{"compound": "lithium aluminum oxide", "space_group": "P3m1", "method": "r²SCAN", "enthalpy of formation [eV per atom]": -2.65, "measured": "LiAlO2 (P41212): formation enthalpy = -1190 kJ/mol, or -3.08 eV/atom (298 K, Kubaschewski's thermochemical tables)"}